Computed values

Formula, Symmetry, System, Theory, Remark, Result, observed
gas-phase ion-pair formation e⁻ + Zn(iPr) → Zn⁺ + iPr⁻ + e⁻, -, -, CCSD(T)//ωB97X-D3(BJ), not checked against measurements, 0 K thermochemical threshold energy 10.03 eV, -
amorphous In-Ga-O with In:Ga = 1:5, -, "Ga atom (neighbours O at 1.78, 1.81 and 1.87 Å; nearest metal Ga at 2.80 Å; 1.93 Å from the defect) at an O vacancy (charge +1; the missing O was bonded to 3 Ga; nearest metals Ga at 1.7 Å, Ga at 1.9 Å, Ga at 2.3 Å, In at 3.5 Å and Ga at 3.7 Å)", r2SCAN meta-GGA, a learned potential made the glass; this form is never the stable one in HSE06, site-projected s spin magnetisation (PAW sphere) 0.032 electrons; p component of the local spin magnetization in the PAW sphere 0.064 electrons; atomic d spin population ρd within the PAW radius 0.018 electrons, -
F on O's site in amorphous In-Ga oxide (In:Ga = 3:1), -, "at an O site originally bonded to Ga at 1.84 Å, Ga at 1.88 Å, In at 2.18 Å, Fermi level at the conduction band minimum, against ½F2 and ½O2", r2SCAN meta-GGA, a learned potential made the glass; not checked against measurements; one site in one model, formation energy of the defect in the +1 charge state -0.66 eV, -
rutile (titanium dioxide), -, "Ti monovacancy, charge -1, spin 1/2, about C1 symmetry, nucleus: O with 3 Ti at 1.89 to 2.03 Å, 2.46 Å from the atom with the most spin", r2SCAN on HSE06 geometries, "this charge is never the stable one; the state is in doubt; the sign means little, as η is near 1", oxygen-17 quadrupole coupling constant (QCC) -1.46 MHz, -
unsupported (111) nanosheet comprising 5 cationic layers of m-Hf₀.₅Zr₀.₅O₂ (P21/c), -, "Hf/Zr alternating plane by plane, after adsorption of 6 H₂O per side per 49 Å² cell", LDA on r2SCAN+rVV10 geometries, not checked against measurements, ΔE vs. bulk m-phase (P21/c) and free H₂O at 0 K -385.7 meV per cation, -
"RuCp2 adsorbed on bare Si(100), with buckled dimers (p(2×2))", -, "adsorbed without dissociation, 0.85/nm²", rev-vdW-DF2//r2SCAN+rVV10, "the same calculation in r2SCAN+rVV10 missed its lab check; partly dissociated, with a bond stretched by over 18%", "energy of adsorption, negative when adsorption is favorable -2.03 eV", -
gas-phase EI fragmentation pathway TiF₄(C₂H₄) + e⁻ → TiF₃(C₂H₄) + F⁺ + 2e⁻, -, -, PBE0-D3(BJ)//ωB97X-D3(BJ), not checked against measurements, 0 K thermochemical threshold energy 22.48 eV, -
Heusler YAu2In, Fm-3m, -, RPBE, -, lattice parameter along the a axis 7.080 Å, a = 6.893 Å (diffraction)
unpassivated monoclinic HfO₂(-111) surface, -, "reaction SiMe3(NMe2) → SiMe3* + NMe2* (dissociative adsorption), cell cross-section 1.31 nm² parallel to the surface", rev-vdW-DF2//r2SCAN+rVV10, r2SCAN+rVV10 missed its lab check on barriers, activation energy from the adsorbed state 0.51 eV; ETS relative to separated reactants -0.63 eV; energy barrier of the reverse step 0.51 eV; overall energy barrier (largest rise from any state to a later one) 0.51 eV, -
a 4-atom Ru cluster on bare TiN(100), -, unreacted with the surface, DFT (PBEsol), the same calculation in r2SCAN+rVV10 missed its lab check, energy of the heaped or upright form less the flat-lying form 0.70 eV, -
3C-silicon carbide, -, "native C interstitial, 3C polytype, charge +1, spin 1/2, about D2 symmetry, nucleus: Si with 4 C at 1.83 to 1.87 Å, 1.83 Å from the atom with the most spin, mean of 4 alike", PBEsol on HSE06 geometries, the isotropic part lacks core polarization, ²⁹Si a_iso -54.4 MHz; ²⁹Si anisotropic hyperfine parameter b (with A∥ = a + 2b) -5.50 MHz, -
Ni in place of one Si atom 3.0 Å below the Si-terminated NiSi2(111) surface, -, -, r2SCAN+rVV10 on rescaled rev-vdW-DF2 geometries, the same calculation in rev-vdW-DF2 missed its lab check on pure metals, "substitutional defect formation energy E_f (μ_Ni from ferromagnetic bulk Ni, μ_Si from bulk Si) -0.12 eV; energy of segregation from the corresponding site 4.6 Å deep to this site (negative if favorable) 0.22 eV", -
"hydroxylated α-Al2O3(0001), with 15.3 bridging OH per nm²", -, "band of the O-H stretch of hydrogen-bonded OH bonded to two Al (the lower in wavenumber of 2 such; one mode per cell) at the reacting site after the step O-H* + Hf(OMe)4 → O-Hf(OMe)3* + MeOH, 1.4 nm² cell", rev-vdW-DF2, the product may have lower forms, average length of the bonds undergoing the stretching vibration 0.998 Å, -
GaN (gallium nitride), -, "Mg atom occupying a Ga lattice site next to a N monovacancy, charge +2, atom: N with 3 Ga at 1.90 to 1.94 Å and 1 Mg at 1.97 Å, 2.0 Å from the defect", HSE06 ΔSCF on r2SCAN geometries, such values missed their lab check, N 1s core-level shift relative to the perfect crystal 0.15 eV, -
otherwise hydrogen-passivated Si₀.₅Ge₀.₅(001)-2×1 surface, -, "band of the antisymmetric Si-H stretch of SiH3 bonded to Si (4 modes per cell) at the reacting site after the step Si2H6(g) → SiH3* + SiH3* (at the two atoms of one dimer (bare Si and bare Si)), cell covering 2.5 square nanometres", rev-vdW-DF2, the product may have lower forms, mean harmonic wavenumber weighted by IR intensity 2140 cm⁻¹, -
the gas-phase reaction Sb(SiMe3)3 → Sb(SiMe3)2 + SiMe3, -, -, a collision-limit estimate on PBE0-D3(BJ), not checked against measurements, "log10 k∞ (s⁻¹), upper bound, 200 °C -8.8; log10 k∞ (s⁻¹), upper bound, 300 °C -3.7; log10 k∞ (s⁻¹), upper bound, 400 °C -0.1", -
the reaction SiCl* + H* → HCl* + Si* on Si-terminated tetragonal MoSi2(112) precovered with 14.5 O per nm², -, 1.24 nm² cell, optB88-vdW//rev-vdW-DF2, "not checked against measurements; the surface itself rearranges; the layer rearranges into a higher form than its reference, and a lower one may exist; the layer has a lower arrangement that the search missed; may include a further rebuilding of the surface", ΔrE for separately adsorbed species 2.85 eV, -
gas-phase dissociation HSCH2CH2SH⁻ (in loosely held pieces) → CH2CH2SH⁻ (as loosely held pieces) + SH, -, "parent molecule: 1,2-ethanedithiol", ωB97M-V//ωB97X-D3(BJ), not checked against measurements; the ion is at best metastable, ΔE of dissociation at 0 K 0.81 eV, -
TaN (tantalum nitride), Fm-3m, "under uniaxial tension along [110], all other stress components relaxed", RPBE, "the same calculation in r2SCAN missed its lab check; in r2SCAN the structure is unstable, or nearly so, even before it's strained; earlier instabilities weren't tested", "theoretical tensile strength, taken at the first true-stress peak 9.96 GPa", -
gas-phase dissociative electron attachment e⁻ + n-C5H12 → CH3CH2CH2CH2CH2 + H⁻, -, parent molecule: pentane, r2SCAN-D4//ωB97X-D3(BJ), not checked against measurements, 0 K thermochemical threshold energy 3.39 eV, -
third transition state in the aqueous cleavage of the Si-N bond of Si(NH2)F2-NH2 (a cluster model of silicon nitride) by F⁻, -, "3 further explicit waters, etchant at 1 mol/L, associative path; at this point: 2 H transfers", ωB97M-V/SMD//B3LYP-D4, -, Wiberg bond order (WBO) of the silicon–nitrogen bond to the leaving group 0.63; IAO atomic charge at the Si centre 1.88 e; leaving N atom charge (IAO) -0.95 e, -
InGaZnO₄ in the amorphous state, -, "In atom (with a share of the trapped electrons; neighbours O at 2.20, 2.25, 2.41 and 2.44 Å; nearest metal Zn at 2.67 Å; 2.06 Å from the defect) at an O vacancy holding one H (charge -1; as H on metal; the missing O was bonded to 2 In, 1 Ga and 1 Zn; nearest metals In at 2.1 Å, Ga at 2.1 Å, Zn at 2.2 Å, In at 2.3 Å and Zn at 3.3 Å)", r2SCAN meta-GGA, "a learned potential made the glass; it may ionize in a larger cell; metals trap two of the electrons, and in HSE06 such forms are almost never as stable as charge +1", ns(defect) − ns(no defect) within the same atom's sphere 0.30, -
diamond (carbon), -, substitutional Nb, DD-RSH-CAM, not converged with the cell's size; less sure for a partly filled d or f shell, charge-state transition level (0/-) referenced to the VBM 3.78 eV; charge-state transition level (0/-) under the CBM 1.78 eV, -
pristine Co(0001), -, "ordered monolayer of the thiol C2H6S (R-SH → RS* + ½ H2, R = ethyl), grafting density 4.76 molecules/nm², 1 per simulation cell", optB88-vdW on rev-vdW-DF2 geometries, not checked against measurements; noisy by about 0.05 eV, bare-surface work function Φ0 5.24 eV, -
a free-standing (210) film of 16 cation layers cut from rock salt (Fm-3m) MgO, -, bare, r2SCAN+rVV10, not checked against measurements, "avg. cation Bader charge, cation layer no. 1 from surface, avg. of both faces 1.66 e; avg. cation Bader charge, cation layer no. 2 from surface, avg. of both faces 1.66 e; avg. cation Bader charge, cation layer no. 3 from surface, avg. of both faces 1.67 e; avg. cation Bader charge, cation layer no. 4 from surface, avg. of both faces 1.67 e; avg. cation Bader charge, cation layer no. 5 from surface, avg. of both faces 1.67 e; avg. cation Bader charge, cation layer no. 6 from surface, avg. of both faces 1.67 e", -
amorphous SiO₂ surface with 1.4 free OH/nm², -, "etch step (*O)2SiF2 + H2O(g) → (*O)SiF2(OH) + *OH (H2O breaking the Si-O back bond; once the site has reacted with 1 HF), fourfold-coordinated Si, initially 1.58/1.58 Å from its F neighbors and 1.59/1.60 Å from its O neighbors, 1.60 Å bond dissociates, 1.45 nm² simulation cell", r2SCAN+rVV10, "one patch of a glass that a learned potential made; one site of one small amorphous model; the surface is metastable, as it has a lower form; charges from the smooth valence density", Bader charge on the reacting Si in the TS 3.28 e; Bader charge on the reacting H in the TS 0.68 e, -
Fd-3m Ge_(1−x)P_x with x = 1.56% (6.8×10²⁰ substitutional P atoms per cm³), -, "non-SOC calculation, ordered array of neutral impurities, host at its undoped r2SCAN lattice constants, conduction band edge defined at L", TASK on r2SCAN geometries, not checked against measurements, "rms electron–impurity matrix element times supercell volume at momentum transfer 0.96 Å⁻¹, 0.02 eV from the band edge 100 eV Å³", -
bare W(110) surface, -, "reaction C2H5S* → C2H4 + SH* at a full inhibitor layer of ethanethiol (bound by EtSH → C2H5S* + ½ H2; 6.1 per nm²), cell footprint 1.48 nm²", r2SCAN+rVV10, this method missed its lab check on layers' densities and losses, reaction energy to the separated products 1.35 eV, -
single N-for-Al substitution in the terminating Al plane of RuAl(100), -, nitrogen relaxes away from the ideal site, RPBE on rescaled rev-vdW-DF2 geometries, the same calculation in rev-vdW-DF2 missed its lab check on pure metals, "N-on-Al defect formation energy E_f (chemical potentials: gas-phase NH₃ − 3/2 H₂ for N, elemental solid for Al) 3.11 eV; energy of segregation from the corresponding site 5.8 Å deep to this site (negative if favorable) -1.85 eV", -
electron-attachment-induced fragmentation of vapor-phase GeH₃(SH) into GeH₂(SH)⁻ and neutral H, -, -, CCSD(T)//ωB97X-D3(BJ), not checked against measurements, 0 K thermochemical threshold energy 1.41 eV, -
bare C54-TiSi2(001), -, "reaction HfCp(NMe2)3 → Hf(NMe2)3* + C5H5* (HfCp(NMe2)3 = (cyclopentadienyl)tris(dimethylamido)hafnium), 1.57 nm² cell, gas at 10 Pa", transition-state theory on r2SCAN+rVV10, "this method missed its lab check on sticking probabilities; a higher saddle may lie on the way; other bonds change too; the adsorbed molecule has a nearly broken bond; the product can fall back, so it assumes a further step that takes 1 s; the slab has a lower form; with estimated vibrations", "log10 of the site-normalised net rate (s⁻¹) at 150 °C, parallel reactions not considered -0.6; log10 of the site-normalised net rate (s⁻¹) at 250 °C, parallel reactions not considered -0.7; log10 of the site-normalised net rate (s⁻¹) at 350 °C, parallel reactions not considered -0.9; log10 of the site-normalised net rate (s⁻¹) at 450 °C, parallel reactions not considered -3.0", -
HfO₂-on-GaN heterostructure with (0001) substrate orientation, -, model's only Ga atom bonded to three N and one H in the GaN in a stack, PBEsol on HSE06 geometries, atoms' shifts narrowly missed their lab check; one small model of the interface, initial-state Ga 2p binding-energy shift (relative to the mean line inside the GaN) -0.18 eV, -